DFT results

NiAs-type ZrTe by PBEsol => ΔEf -1.0 eV per atom
α-Ti, (0001)-plane biaxial strain: -1.6% by GFN1-xTB (tight binding) => lowest optical phonon frequency at Γ (imaginary shown as negative) 149.3 cm^-1
Ni4AgCuSn2 [P4/mmm], +0.5% strain applied along the [100] axis by PBEsol => cell volume per atom 13 Å³/atom
Ba2ZrVS6 [P-3m1], +0.75% biaxial strain in the (11-20) plane by PBE => net spin moment 0.1 μB per atom
InGa3Te4 [P3m1] by PBE+D4 => cell volume per atom 31 Å³/atom
SnGe9Si6 [P3m1], +1% uniaxial strain along [0001] by PBE => E(ε) − E(0) 0.914 meV atom⁻¹, applied uniaxial stress (σ > 0 for tension) 1.270 GPa
MgZn3Se4 [Pm-3m] by PBEsol => G_Hill 38.52 GPa, Hill-averaged Young's modulus 99.69 GPa, C11 137.2 GPa, C12 52.30 GPa, C44 36.10 GPa, Poisson's ratio from the Hill-averaged bulk and shear moduli 0.294
Ag2CuTi [P4/mmm], P = 16 GPa by PBE => average DOS within approximately ±0.2 eV of the Fermi level 1.830 states/eV per atom, max. atomic spin moment ms 0.000 μB
HfSiC2 [P3m1], P3m1 order with 12% unlike pairs by LDA (remark: doubtful: it includes the strain energy of another functional's geometry) => ΔEf -0.1 eV per atom
SrPbHf2O6 [Pmm2] by MACE-MPA-0 (machine-learned potential) => lowest optical phonon frequency at Γ (imaginary shown as negative) 38.19 cm^-1
FePt [Pm-3m] by AM05 (remark: not the ground state) => ΔEf 0.0 eV per atom [observed: FePt (P4/mmm): formation enthalpy = -45.9 kJ/mol (give or take 0.02)]
TaC [P-6m2], keeping the MoC lattice by PBEsol => ΘD (elastic) 542.2 K [observed: unstrained TaC (NaCl type, Fm-3m): Debye temperature = 572 K (from elastic constants)]
rock-salt AgBr, +1% biaxial strain in (111), no Poisson relaxation by AM05 => lowest optical phonon frequency at Γ (imaginary shown as negative) 75.57 cm^-1
TiPtSi [F-43m], -1.6% biaxial strain in the (001) plane by PBE => density ρ 8.880 g/cm³, ⟨dNN⟩ 2.544 Å, smallest first-neighbour distance of platinum 2.544 Å, longest Pt bond length in the first coordination shell 2.544 Å, out-of-plane strain normal to (001) 1.976 %
AgAsO3 [C2/c] by PBE => smallest first-neighbour distance of oxygen 1.668 Å, longest O bond length in the first coordination shell 1.805 Å
PbB2GeO6 [R-3] by PBEsol => ΔEf -2.0 eV per atom
Au3PTe4 [I-42m] by r2SCAN => cell volume per atom 30 Å³/atom
Ti4CN3 [C2/m] by PBE => average DOS within approximately ±0.2 eV of the Fermi level 0.363 states/eV per atom
MoTi3Si4 [Pmmm] by PBEsol => computed Eg 0.0 eV
MgZn4O5 [Cm], (100)-plane biaxial strain: -2.4% by PBE (remark: doubtful: the differences between the cells may be largely numerical noise or rounding) => directionally averaged hole effective mass (harmonic mean) 0.548 mₑ
CuCo2O2S2 [Imma] by PBEsol => cell volume per atom 12 Å³/atom
Sn3GeO8 [P2] by rigid-ion Morse (force field) => cell volume per atom 11 Å³/atom
Sn2SeTe3 [P-6m2] by LDA => cell volume per atom 29 Å³/atom
NbPtS4 [P-3m1] by r²SCAN+D3(BJ) => density ρ 5.983 g/cm³, ⟨dNN⟩ 2.430 Å, cell length a 3.462 Å, c-axis length 11.13 Å, avg. NN distance at the Pt site (6 neighbors) 2.370 Å
AlBN2 [C2/m] by LDA (remark: doubtful: it includes the strain energy of another functional's geometry) => ΔEf -1.1 eV per atom
layered perovskite Sr2TiO4, -1% strain applied along the [100] axis by PET-OMat-S (machine-learned potential) => cell volume per atom 14 Å³/atom [observed: unstrained Sr2TiO4 (I4/mmm): volume = 13.58 Å³/atom (diffraction)]
beta-SnSe [Cmcm] by rev-vdW-DF2 => cell volume per atom 27 Å³/atom [observed: SnSe (Fm-3m): volume = 27.27 Å³/atom (diffraction)]
MgNi3Ir4O12 [Im-3] by PBE+U => net spin moment 0.4 μB per atom
phi-AgIn2 [I4/mcm], (100)-plane biaxial strain: +1.2% by PBE => average DOS within approximately ±0.2 eV of the Fermi level 0.422 states/eV per atom, average in-plane normal stress (+ tensile, − compressive) 0.893 GPa
W4S3Se5 [P3m1], (0001)-plane biaxial strain: +1% by rev-vdW-DF2 => me* 0.43 mₑ
Cd2SeTe [P3m1], +3% biaxial strain in (0001), no Poisson relaxation by PBE => ⟨dNN⟩ 2.773 Å, smallest first-neighbour distance of cadmium 2.713 Å, longest Cd bond length in the first coordination shell 2.896 Å
Cs3Bi7Se12 [Cm], +1% uniaxial strain along [100] by HSE06@PBE => computed minimum direct band gap 1.064 eV